Calculated properties

formula & symmetry & case & functional & remark & average volume per atom [Å³/atom] & experiment \\
\hline
B2 AgCd & - & - & r2SCAN meta-GGA & - & 18.7 & volume 18.46 Å³/atom (diffraction) \\
alpha-GeTe & R3m & +1.6% biaxial strain in the (11-20) plane & r2SCAN meta-GGA & - & 28.4 & unstrained GeTe (Fm-3m): volume 27.27 Å³/atom (diffraction) \\
MoSi₆TiZr & P2 & - & WC & - & 14.5 & - \\
Ge₂MgO₆Te & Fm-3m & - & DFT (PBEsol) & - & 11.7 & - \\
O₄SnTi & Cmmm & - & PET-OMat-S (machine-learned potential) & - & 11.7 & - \\
BaHgO₂ & R-3m & +2.4% uniaxial strain along [1-100] & PET-MAD-S 1.6 (machine-learned potential) & - & 24.1 & unstrained BaHgO2 (P6322): volume 20.59 Å³/atom (diffraction) \\
Al₂CGeMg & P3m1 & - & r2SCAN meta-GGA & - & 15.3 & - \\
2H-GaSb & - & - & DFT-LDA & - & 27.8 & - \\
Bi₅Ga₆Sb & Pmm2 & +0.8% uniaxial strain along [100] & MACE-MPA-0 (machine-learned potential) & - & 32.2 & - \\
Ba₃Mo₄O₁₆Sr & P1 & +1.5% biaxial strain in the (010) plane & DFT (PBEsol) & - & 16.1 & - \\
GeSeTh & I4/mmm & -1.2% uniaxial strain along [100] & r2SCAN meta-GGA & - & 24.1 & - \\
CuBiBr2I2 & P2/m & at 4.5 GPa & PET-OMAD-S+D3(BJ) (machine-learned potential) & - & 25.9 & - \\
Y2O3 & P-421c & +0.8% biaxial strain in the (110) plane & CHGNet 0.3.0 (machine-learned potential) & - & 18.8 & unstrained Y2O3 (Ia-3): volume 15.07 Å³/atom (298 K, diffraction) \\
Cd3PBi & Pmm2 & - & PET-OMAD-S (machine-learned potential) & - & 27.1 & - \\
Ge₃SiSn₆ & R3m & +0.8% biaxial strain in the (0001) plane & MACE-MPA-0 (machine-learned potential) & - & 30.4 & - \\
CHfNTi & P4/mmm & - & DFT-LDA & - & 10.5 & - \\
CoFeMn & I4mm & - & MACE-MPA-0 (machine-learned potential) & - & 11.2 & - \\
Mg₆O₇Zn & C2/m & -1% biaxial strain in the (100) plane & rigid-ion Morse (force field) & - & 9.3 & - \\
Ba₃O₉Ti₂Zr & Pmm2 & +1% uniaxial strain along [001] & rigid-ion Morse (force field) & doubtful & 13.6 & - \\
cubic perovskite CsF₃Mg & - & - & LAK & - & 14.8 & - \\
Ga₃In₃O₁₂W & R3 & +2% biaxial strain in the (0001) plane & PET-OMat-S (machine-learned potential) & - & 12.1 & - \\
MoO₁₂Te₃ & R-3 & +1% biaxial strain in the (0001) plane & optB88-vdW & - & 13.1 & - \\
OZn & P4/nmm & - & PBE+D3(BJ) & - & 13.5 & OZn (P63mc): volume 11.90 Å³/atom (298 K, diffraction) \\
O₄TiV & Cmmm & - & PET-OMat-S (machine-learned potential) & - & 10.5 & - \\
lithium niobite (LiNbO₂) & - & - & SevenNet-l3i5 (machine-learned potential) & - & 9.9 & volume 9.66 Å³/atom (diffraction) \\
Cu2O & Pn-3m & - & revPBE & - & 13.7 & volume 12.96 Å³/atom (diffraction) \\
Li₃NbO₄ & Pnma & - & r2SCAN meta-GGA & - & 11.5 & Li3NbO4 (C2/m): volume 9.39 Å³/atom (20 K, diffraction) \\
Ba₂O₆TiZr & P4/mmm & +1.6% uniaxial strain along [001] & rigid-ion Morse (force field) & - & 14.0 & - \\
AsGa₆N₅ & P3m1 & - & MACE-MPA-0 (machine-learned potential) & - & 13.1 & - \\
GeO₈Si₃ & C2 & -0.75% biaxial strain in the (001) plane & PET-OMat-S+D3(BJ) (machine-learned potential) & - & 13.8 & - \\
CuF₄Ni & Cmmm & - & PET-OMat-S (machine-learned potential) & - & 11.6 & - \\
CdZn & P-6m2 & - & DFT (PBEsol) & - & 17.7 & - \\